Calculated properties

NiCoGeSi (Pmc21) was studied in LDA, where its DOS within ~0.2 eV of E_F equals 0.351 states/eV per atom.

CuBe2 (Fd-3m) (at p = 9 GPa) was studied in PBE, where its V/N equals 9 A^3/atom.

Within Stillinger-Weber (force field), Zn2SSe (P3m1) ((0001) in-plane biaxial strain of +1.5%) is found to have a V/N of 22 A^3/atom.

Zr2PbBaO6 (P4mm) was studied in LDA, where its computed band-gap energy equals 3.1 eV.

Na2Li2OSe (R3m) (at 12 GPa) was studied in PBEsol, where its V/N equals 13 A^3/atom.

Hf2CaBaO6 (P4mm) was studied in PBE, where its calculated density equals 7.232 g/cm^3, its average nearest-neighbor distance ⟨d_NN⟩ equals 2.177 angstrom, its lattice parameter a equals 5.874 angstrom, its unit-cell parameter c equals 4.195 angstrom and its ⟨d⟩ from the Hf site to its 5 NNs equals 2.072 angstrom.

Rh3La (R-3m) was studied in PET-OMat-S (machine-learned potential), where its V/N equals 18 A^3/atom. When it is measured, the volume is 18.06 Å³/atom (diffraction).

Within PET-OMat-S (machine-learned potential), Zn2STe (R3m) is found to have a V/N of 25 A^3/atom.

Within PBEsol0, an atomically thin sheet of Sc6SSe4Te4 is found to have a computed minimum vertical band gap of 2.617 eV.

NiFe5O8 (R-3m) ((10-10) in-plane biaxial strain of +0.75%) was studied in PBE (remark: not the ground state; doubtful: the run may have ended in a false, metastable or unconverged electronic or spin state), where its V/N equals 10 A^3/atom.

TiMg2SiO6 (R3) (ε_[0001] = +2%, uniaxial) was studied in MACE-MPA-0 (machine-learned potential) (remark: without LO-TO splitting), where its highest-frequency Γ mode without LO–TO splitting equals 715 1/cm.

Within PBEsol, Ga3InAl2Sb6 (P31m) ((0001) in-plane biaxial strain of +1.2%) is found to have a total energy per atom referenced to zero strain of 2.861 meV/atom and an avg. in-plane stress (+ = tension) of 1.311 GPa.

Within PBEsol, wurtzite GaP (P63mc) (+2.4% uniaxial strain along [11-20]) (remark: without LO-TO splitting) is found to have a highest-frequency Γ mode without LO–TO splitting of 364 1/cm. As measured, unstrained GaP (zincblende, F-43m) has a highest zone-centre phonon of 365 cm⁻¹ (quoted experimental phonon frequency).

Within PBEsol, an atomically thin sheet of CoBr2 (uniaxial ε = +1.6% along the shortest lattice translation) is found to have a DOS within ~0.2 eV of E_F of 1.579 states/eV per atom, a spin polarisation in the vicinity of the Fermi level of -90.35 %, a largest single-site spin moment (m_max) of 2.364 μB, a total energy per atom referenced to zero strain of 0.306 meV/atom and a σ_2D (uniaxial, tensile positive) of 0.368 N/m.

NbTaNa2O6 (R3) ((0001) in-plane biaxial strain of -1%) was studied in PBE, where its strain along the (0001) plane normal equals 0.594 %.

NiPtGe2 (Pmn21) ((001) in-plane biaxial strain of +1%) was studied in PET-OMat-S (machine-learned potential), where its total energy per atom referenced to zero strain equals 1.543 meV/atom and its avg. in-plane stress (+ = tension) equals 1.556 GPa.

Within PET-OMat-S+D3(BJ) (machine-learned potential), TeSe (P3221) ((0001) in-plane biaxial strain of +1.6%) (remark: without LO-TO splitting) is found to have a highest-frequency Γ mode without LO–TO splitting of 179 1/cm.

Hf5NbC6 (C2/m) (+1% biaxial strain in the (001) plane) was studied in PBE, where its V/N equals 12 A^3/atom.

Within MACE-MPA-0 (machine-learned potential), Ni3In5Al (P3m1) is found to have a bulk modulus B of 74 GPa.

BiZn2Br (R3m) was studied in LDA, where its DOS within ~0.2 eV of E_F equals 0.172 states/eV per atom, its Voigt–Reuss–Hill shear modulus equals 7.32 GPa, its polycrystalline Young's modulus (Hill) equals 20.58 GPa, its C11 equals 57.99 GPa, its C12 equals 44.82 GPa and its C13 equals 23.46 GPa.

Within vdW-DF-cx, Sn4SSe3 (Pm) is found to have a V/N of 26 A^3/atom.

Ga2PdLi (Fm-3m) was studied in r2SCAN, where its wavenumber of the lowest-lying optical phonon at the Brillouin zone centre (negative if imaginary) equals 143.2 1/cm.

PdCo (R-3m) (+2.25% strain along [0001], no Poisson relaxation) was studied in PBEsol, where its net magnetic moment μ equals 1.1 Bohr magnetons per atom. Experiment gives unstrained PdCo (Fm-3m) a saturation moment per atom of 1.16 μB (extrapolated to 0 K and infinite field, magnetic induction).

K2SeBr6 (Fm-3m) was studied in PBE0@PBE, where its computed minimum vertical band gap equals 3.700 eV.